Computed values

As measured, NiCl2 (R-3m) has an ordered moment of 2.11 μB (for Ni). We ran LDA (VWN) on NiCl2 (space group Fm-3m) and found that its mean carrier speed at the Fermi energy is 1.748 10⁵ m/s and its largest local magnetic moment (spin contribution) is 1.368 μB.
When VSbCl (space group P3m1) is calculated with PBE+D3(BJ) (remark: not the ground state), the mean carrier speed at the Fermi energy is 1.917 10⁵ m/s and the largest local magnetic moment (spin contribution) is 0.965 μB.
When Zn2AgCo (space group P4/mmm) (-1% biaxial strain in the (001) plane) is calculated with PBE, the mean carrier speed at the Fermi energy is 4.489 10⁵ m/s.
When TlAuTe2 (space group I-4m2) (-0.75% biaxial strain in the (001) plane) is calculated with PBEsol, the mean carrier speed at the Fermi energy is 6.601 10⁵ m/s, the energy difference ΔE with respect to the unstrained lattice is 0.452 meV/atom and the mean in-plane normal stress in the tension-positive convention is -0.328 GPa.
We ran r2SCAN on In3La (space group Pm-3m) (remark: doubtful) and found that its mean carrier speed at the Fermi energy is 6.190 10⁵ m/s.
We ran r2SCAN on hcp Sr (space group P6_3/mmc) (remark: doubtful) and found that its mean carrier speed at the Fermi energy is 3.220 10⁵ m/s.
We ran LDA on SnCuGa2 (space group Pmm2) (remark: doubtful) and found that its mean carrier speed at the Fermi energy is 8.961 10⁵ m/s.
We ran PBE on ZrTe (space group Fm-3m) (remark: doubtful) and found that its mean carrier speed at the Fermi energy is 6.264 10⁵ m/s.
When Ru2CoNi (space group P4/mmm) is calculated with LDA (remark: doubtful), the mean carrier speed at the Fermi energy is 2.546 10⁵ m/s.
When β-CuPd is calculated with PBEsol, the mean carrier speed at the Fermi energy is 3.663 10⁵ m/s.
We ran PBEsol on SnAu2Eu (space group Fm-3m) (+2.4% biaxial strain in the (110) plane, other dimensions held) and found that its mean carrier speed at the Fermi energy is 3.176 10⁵ m/s, its largest local magnetic moment (spin contribution) is 6.629 μB, its energy difference ΔE with respect to the unstrained lattice is 12.67 meV/atom and its mean in-plane normal stress in the tension-positive convention is 3.609 GPa.
When AgCo (space group Pm-3m) is calculated with LDA (remark: doubtful), the mean carrier speed at the Fermi energy is 2.998 10⁵ m/s.
When InGaS2 (space group P4/mmm) is calculated with PBE (remark: doubtful), the mean carrier speed at the Fermi energy is 7.677 10⁵ m/s.
When NbAg (space group P63/mmc) (on the lattice of NbCu) is calculated with PBEsol, the mean carrier speed at the Fermi energy is 3.062 10⁵ m/s.
We ran revTPSS on ZnPdMg2 (space group P4/mmm) (-0.5% uniaxial strain along [001]) (remark: doubtful) and found that its mean carrier speed at the Fermi energy is 9.776 10⁵ m/s.
When RuSi (space group P6_3/mmc) (started as NiAs type) is calculated with PBEsol (remark: doubtful), the mean carrier speed at the Fermi energy is 2.447 10⁵ m/s.
When rock-salt AgF (space group Fm-3m) (-2.4% uniaxial strain along [001]) is calculated with PBEsol, the mean carrier speed at the Fermi energy is 2.369 10⁵ m/s.
We ran WC on awaruite (Ni3Fe) (+1.5% uniaxial strain along [001], other dimensions held) (remark: doubtful) and found that its mean carrier speed at the Fermi energy is 3.142 10⁵ m/s.
Measurements on unstrained TbN (rock salt, Fm-3m) find an ordered moment of 7 μB (for Tb). We ran WC on TbN (space group Fm-3m) (+1.6% uniaxial strain along [111]) and found that its mean carrier speed at the Fermi energy is 1.653 10⁵ m/s and its largest local magnetic moment (spin contribution) is 6.255 μB.
We ran PBE+D3(BJ) on PbBeN2 (space group P-6m2) and found that its mean carrier speed at the Fermi energy is 2.207 10⁵ m/s.
As measured, unstrained MnTe (NiAs type, P63/mmc) has an ordered moment of 5 μB (for Mn). When hexagonal MnTe (-4.5% uniaxial strain along [0001], other dimensions held) is calculated with LDA, the mean carrier speed at the Fermi energy is 3.037 10⁵ m/s and the largest local magnetic moment (spin contribution) is 3.611 μB.
We ran PBEsol on Zn2GaNi (space group P4/mmm) (+1% biaxial strain in the (001) plane) (remark: doubtful) and found that its mean carrier speed at the Fermi energy is 6.878 10⁵ m/s.
When TiHfGe2 (space group Cmmm) is calculated with optB86b-vdW (remark: doubtful), the mean carrier speed at the Fermi energy is 4.019 10⁵ m/s.
We ran PBEsol on EuGeP2 (space group P3m1) and found that its mean carrier speed at the Fermi energy is 1.450 10⁵ m/s and its largest local magnetic moment (spin contribution) is 6.458 μB.